Simulation summary

SevenNet-l3i5 (machine-learned potential) run on Al3MgBa (I-4m2), uniaxial [100] strain of -1% finished: V/N = 25 Å3/atom
OFR2 run on cubic Ti3Sb finished: V/N = 17 Å3/atom [experiment: volume = 17.76 Å³/atom (diffraction)]